Compound & Symmetry & Case & Theory & Result & experimental value \\
\hline
Ga$_2$TeSe & P6$_3$mc, No. 186 & sheet, 1 ML & HSE06+D3 & calculated smallest direct gap 2.086 eV; hole mass (harmonic mean over directions) 0.201 m_e & GaTe0.5Se0.5 (alloy, monoclinic, C2/m): band gap 1.8 eV (nanostructure, photoluminescence) \\
SnGe5 & P21/m & (010) surface, 8.2 Å film, hydrogen-capped & HSE06 & calculated smallest direct gap 1.738 eV & - \\
Ga3Al2N2As3 & R3m & (11-20) surface, 7.3 Å film & HSE03 & calculated smallest direct gap 1.718 eV & - \\
Ni$_2$SrP$_2$(100) surface & I4/mmm, No. 139 & 3.9 Å thick film & HISS & calculated smallest direct gap 1.077 eV & - \\
Li$_6$NCl$_3$(11$\bar{2}$0) surface & P$\bar{3}$m1, No. 164 & 5.4 Å thick film & HSE12 & calculated smallest direct gap 2.854 eV & - \\
LaOH & R$\bar{3}$m, No. 166 & - & r2SCAN & calculated smallest direct gap 3.965 eV & - \\
AsSeCl & P2$_1$/m, No. 11 & sheet, 2-layer & rev-vdW-DF2 & calculated smallest direct gap 1.303 eV & - \\
PdRb$_2$H$_4$(100) surface & P4$_2$/mnm, No. 136 & 8.7 Å thick film & HSE06 & calculated smallest direct gap 4.043 eV & - \\